According to rVV10, C7H7ClN2S [#2] (external pressure of 2 GPa) has an average volume per atom of 10.1 A^3/atom. Experiment gives C7H7ClN2S (P-1) at ambient pressure a volume of 11.51 Å³/atom (100 K, diffraction). At the DFT-HSE06 level, Ba2Cr4As4N [Pmmm] (spins alternating (100) planes) shows a net magnetization of 0.08 μB/atom. According to MS-PBEl, AlGaNi3W [#99] has a formation energy from the elements of -0.34 eV/atom. At the DFT-r2SCAN level, GeHf2 [#140] (ε_[110] = -1.5%, uniaxial) shows a cell length a of 6.561 Å, a cell parameter along the c axis of 5.311 Å, a ρ of 12.48 g/cm3, an average nearest-neighbor distance ⟨dNN⟩ of 2.760 Å, a smallest first-neighbour distance of germanium of 2.655 Å and a maximum first-shell Ge–neighbour separation r_max of 2.826 Å. As measured, unstrained GeHf2 (I4/mcm) has a = 6.596, c = 5.291 Å (polycrystal, X-ray powder diffraction). According to DFT-PBEsol, Co10Mn8NiPd [#139] (external pressure of 5 GPa) has an average volume per atom of 10.9 A^3/atom. According to PBEsol+DMFT, WC-type MoP (-1% biaxial strain parallel to (11-20)) has a maximum dynamically screened moment of a d shell in the paramagnetic state of 0.061 Bohr magnetons, a largest unscreened (instantaneous) d-shell local moment of 1.712 Bohr magnetons and a ratio of the quasiparticle effective mass to the band mass of 1.089. According to DFT-r2SCAN, C6MoSi2Ta2W [#8] (+1.2% biaxial strain parallel to (001)) has an average volume per atom of 12.5 A^3/atom. At the HISS level, Ta2Ag9Ni [P4/mmm] (on the lattice of Ta2Pt9Ni) (remark: doubtful) shows a net magnetization of 0.40 μB/atom. According to HSE06+D3, C2H18CdN2O12S2 [#2] (+1.6% biaxial strain parallel to (001)) has a theoretical minimum vertical band gap of 6.700 eV. According to DFT (LDA), Cd3MgSe3Te [#160] has an electron effective mass of 0.08 m_0. According to DFT-PBEsol, BaCdPd2 [#59] has a bulk elastic modulus of 44 GPa. At the DFT-PBEsol level, InPd3Zn2 [#123] (ε_[100] = -2.4%, uniaxial) shows a DOS within ~0.2 eV of EF of 0.331 states/eV per atom, an elastic strain energy of -0.209 meV atom⁻¹ and a stress along the uniaxial loading direction (positive for tension) of -0.278 GPa.